First-principles data

* CuCoAl2 (space group P4/mmm), (110) slab, 8.0 Å thick: LDA work function 4.93 eV
* MnCo2 (space group P-3m1), (0001) surface, 6.0 Å film: LDA (remark: doubtful: it includes the strain energy of another functional's geometry) surface energy 2.71 J/m2
* CdMnTe2 (space group P-3m1): PET-OMat-S (machine-learned potential) volume 26.8 Å³/atom
* Ti2SiGeN4O2 (space group P1): GGA-PBEsol elastic Debye temperature 486.4 K
* InGaAlAs3 (space group P3m1), (11-20) slab, 6.2 Å thick: MACE-MPA-0 (machine-learned potential) surface energy 0.53 J/m2
* ilmenite sodium bismuthate(V) (space group R-3): SevenNet-l3i5 (machine-learned potential) energy of formation -1.17 eV/atom
* Zr3GeSi2N8 (space group Pm): GGA-PBEsol density 4.491 g/cm³, mean distance to the nearest neighbour 1.852 Å, lattice constant a 8.105 Å, lattice constant b 3.181 Å, lattice constant c 8.269 Å, β of the conventional cell 116.8 °
* TiRuGe (space group P4/nmm), (001) surface, 18.2 Å film: GGA-PBE density of states within about 0.2 eV of the Fermi level 0.442 states/eV per atom
* ZrTiC2 (space group P4/mmm), (110) surface, 4.5 Å film: LDA work function 3.72 eV
* 4H-tin(IV) sulfide, two-dimensional crystal, 2-layer-thick film: HSE06+D3(BJ) calculated band gap 2.26 eV; vs measured: bulk SnS2 (4-layer polytype, P63mc): band gap 2.22 eV (optical absorption)
* Mg6S5Se (space group P3m1), As substituting for Se, 1 in 4: GGA-PBE (remark: doubtful: it includes the strain energy of another functional's geometry) substitution energy 2.81 eV
* W2Mo2SSe7 (space group Cm), neutral S-on-Se antisite (site 5 of 7), 24-atom cell, from the pure elements: rev-vdW-DF2 (remark: doubtful: it includes the strain energy of another functional's geometry) defect formation energy -0.64 eV
* Mn2Al5 (space group P4/mbm): GGA-PBE density of states within about 0.4 eV of the Fermi level 0.497 states/eV per atom, spin polarisation near the Fermi level -23.34 %, largest spin moment on one atom 1.986 μB
* zinc-blende SiGe, (110) slab, 5.9 Å slab, dangling bonds saturated with H: rSCAN electron affinity 3.13 eV
* bcc tantalum metal, (110) slab, 4.6 Å thick: GGA-PBEsol surface energy 2.62 J/m2; vs measured: Ta (bcc, Im-3m): mean surface energy 2.9 J/m² (best value, extrapolated to 0 K)
* indium(III) antimonide-I, neutral point defect V_Sb, 32 atoms per supercell: GGA-PBE mean outward shift of the defect site's first shell of neighbours -0.095 Å, largest shift of a host atom 0.710 Å